Simulation summary

Compound	Space group	Case	Functional	Remark	Result	expt.
Ba3MnSb2O6	P-3m1	(10-10) surface, 10.0 Å film	PBEsol	-	conduction band minimum below the vacuum level 2.5 eV	-
HfZrVS6	R3	-	r2SCAN+D3(BJ)	-	formation enthalpy -1.6 eV atom⁻¹	-
(101)-oriented Sr₃Ca₄ surface	I4/mmm, no. 139	9.0 Å film	SCAN+rVV10	-	E_vac − E_F 2.8 eV	-
(100)-oriented Bi₂Se₃ surface	P2₁/m, no. 11	21.7 Å film	mBEEF	-	ionization potential 6.0 eV	-
NiSnBi	-	(11-20) film, about 8 Å thick (on the ordered crystal's own axes), with Sb for the outermost Sn	vdW-DF-cx	-	E_vac − E_F 4.2 eV	-
SrPt₂CuSi₂	P-3m1, no. 164	-	PBEsol	doubtful: it relaxed to a cell whose proportions differ from the given one's by over 8%	N(E) within ~0.4 eV of E_F 0.351 states/eV per atom	-
CuHg₂GaS₄	I-4, no. 82	In replacing Hg (In_Hg) (site 1 of 2), 1 in 8	HSE06	doubtful: it includes the strain energy of another functional's geometry	ΔE_sub 0.1 eV	-
Hf₂Zr₂Al₃	Cmmm, no. 65	neutral missing Zr atom (V_Zr), 28-atom cell	N12	-	N(E) within ~0.4 eV of E_F 0.728 states/eV per atom	-
TlHfS2Cl	P21/m	-	PBEsol	doubtful	average electron effective mass 0.76 mₑ	-
ordered Sn₀.₅Ge₀.₅	P-4m2, no. 115	Mn replacing Sn (Mn_Sn) (site 1 of 2), 1 in 16	r2SCAN	-	ΔE_sub 0.8 eV	-
1T-NbSe₂	P-3m1, no. 164	-	LDA	-	cell volume per atom 20 Å^3/atom	NbSe2 (P-6m2): volume = 21.56 Å³/atom (diffraction)
ZnBi₂MnO₆	R3, no. 146	Al replacing Zn (Al_Zn), 1 in 4	HSE06	-	calculated maximum bandgap in the neighbourhood of the Fermi energy 2.301 eV; calculated gap between the highest occupied and lowest unoccupied levels 2.301 eV; net spin magnetisation per cell 13 μB; largest atomic spin magnetic moment 3.453 μB	-
Sc₃CF₃	R-3, no. 148	-	TM	-	N(E) within ~0.4 eV of E_F 0.392 states/eV per atom	-
(11-20)-oriented Ca₅Mg surface	P-6m2, no. 187	3.8 Å film	HSE06	-	E_vac − E_F 2.8 eV	-
TaCo₂Al	Fm-3m, no. 225	Pd replacing Ta (Pd_Ta), 1 in 8	PBEsol	-	N(E) within ~0.4 eV of E_F 0.666 states/eV per atom; spin polarization near the Fermi level 5.91 %; net spin magnetisation per cell 11.14 μB; largest atomic spin magnetic moment 0.745 μB	-
MgCd₂Se₂Te	P3m1, no. 156	neutral Te interstitial (Teᵢ), 24-atom cell	r2SCAN	-	largest displacement magnitude among host-lattice atoms 1.424 Å	-
(100)-oriented Mo₄Cr₃ surface	I4/mmm, no. 139	7.5 Å film	LDA	-	N(E) within ~0.2 eV of E_F 1.049 states/eV per atom	-
TiPt	-	(110) film, about 8 Å thick, with Au for the outermost Pt	PBEsol	-	average nearest-neighbor distance ⟨d_NN⟩ 2.602 Å; out-of-plane distance between the outermost atoms 7.190 Å; minimum distance d_min from a substitution site to any atom in the rest of the slab 2.657 Å	-
α-quartz SiO₂	P3₂21, no. 154	Cd replacing Si (Cd_Si), 1 in 18	vdW-DF-cx	-	net spin magnetisation per cell 2 μB; largest atomic spin magnetic moment 0.356 μB	-
ordered Mg₀.₂₅Hg₀.₇₅Se₀.₁₂₅S₀.₁₂₅Te₀.₇₅	Pm, no. 6	-	MACE-MPA-0 (machine-learned potential)	-	formation enthalpy -0.4 eV atom⁻¹	-
NbMo₈	I4/mmm, no. 139	neutral C interstitial defect (Cᵢ), 27-atom cell	r2SCAN+rVV10	-	N(E) within ~0.4 eV of E_F 0.588 states/eV per atom	-
Mo3B2	P4/mbm	Ga substituting for Mo (6-fold site), 1 in 18	r2SCAN	-	N(E) within ~0.4 eV of E_F 0.467 states/eV per atom	-
Be4SbAsN6	Cm	-	PBEsol+D3(BJ)	-	average electron effective mass 0.39 mₑ	-
Bi₂Sb₄SeTe₈	-	neutral Te-on-Bi antisite defect (Te_Bi) (next to 2 Se and 4 Te) in a sheet, 30-atom cell	HSE06	-	calculated maximum bandgap in the neighbourhood of the Fermi energy 0.421 eV; calculated gap between the highest occupied and lowest unoccupied levels 0.000 eV	-